DFT results

According to DFT (PBEsol), In2Mg3O6 [#160] has a volume of 13 Å³/atom.

At the PET-OMAD-S (machine-learned potential) level, Hg3Cd3Se2Te3S [#8] shows a volume of 31 Å³/atom.

According to SevenNet-0 (machine-learned potential), Mn6V4TiHf [#139] has a volume of 13 Å³/atom.

According to DFT (PBEsol), Ti2Hf3CN4 [P-6m2] has a volume of 11 Å³/atom.

According to MACE-MPA-0 (machine-learned potential), tetragonal zircon BiVO4 [I41/amd] (-0.8% uniaxial strain along [100]) has a volume of 15 Å³/atom. As measured, unstrained BiVO4 (I41/amd) has a volume of 14.63 Å³/atom (diffraction).

At the DFT (r2SCAN) level, AlB2-type ScB2 [P6/mmm] shows a volume of 10 Å³/atom. In the lab, it shows a volume of 10.08 Å³/atom (diffraction).

According to PET-OMat-S (machine-learned potential), 3R-cuprous aluminate (under uniaxial strain of +1.6% in the [11-20] direction) has a volume of 10 Å³/atom. In the lab, unstrained CuAlO2 (R-3m) shows a volume of 10.04 Å³/atom (diffraction).

According to N12, ordered Mg0.5Zn0.5S [#160] has a volume of 20 Å³/atom.